Computed values

According to r2SCAN, RhTi2Se4 (space group #12) has a bulk modulus B of 91 GPa. At the r2SCAN level, Na3Li2Cu5O6F2 (space group #11) shows a bulk modulus B of 51 GPa. At the r2SCAN level, Cr2CuB2 (space group #119) shows a bulk modulus B of 213 GPa. According to r2SCAN+rVV10, Ba2C3 (space group #12) has a bulk modulus B of 55 GPa. According to r2SCAN, LiGa2Al3O8 (space group #212) has a bulk modulus B of 207 GPa. According to r2SCAN, Ni2GeSb (space group #51) has a bulk modulus B of 139 GPa. In experiments on CuInTe2 (I-42d), the bulk modulus is 45 GPa (at room temperature). According to r2SCAN+rVV10, chalcopyrite copper indium telluride has a bulk modulus B of 52 GPa. At the r2SCAN level, TmNiC2 (space group #38) shows a bulk modulus B of 178 GPa.